Fe-Rh compound FeRh3 [P63/mmc] by PBEsol (remark: not the ground state) => mean density of states in a window of roughly ±0.2 eV centred on EF 1.307 states/eV per atom, degree of spin polarisation around EF 50.62 %, largest atomic spin magnetic moment 2.796 μB
Cs2NaYbI6 (cesium sodium ytterbium iodide) [Fm-3m] by r2SCAN => volume 45 Å^3/atom
ThRhAs (thorium rhodium arsenide) [P-43m] by PBEsol => formation energy from the elements -0.5 eV per atom
α-lead dioxide, +0.8% [001] uniaxial strain by r2SCAN => unit-cell parameter a 5.033 Å, b-axis lattice constant 5.955 Å, c 5.533 Å, density 9.581 g/cc, average distance from each atom to its closest neighbor 2.141 Å, shortest O–neighbor distance in the first coordination shell 2.141 Å [experiment: PbO2 (Pbcn): a = 4.948, b = 5.951, c = 5.497 Å (diffraction, on the paper's own axes); unstrained PbO2 (α, columbite, Pbcn): density 9.8 g/cm³ (X-ray density)]
Na2YBiO4 [P2/m] by PBEsol => polycrystalline transverse sound velocity 2.817 km/s, ΘD (elastic) 383.8 K
In3Ga4P6As [R3m] by TASK => calculated electronic band gap 1.7 eV
TaTi4W5 [P4/mmm] by PET-MAD-S 1.6 (machine-learned potential) => K0 198 GPa
Sr3As2 [Immm] by PBEsol => energy per atom referenced to the P-3m1 structure 86.73 meV/atom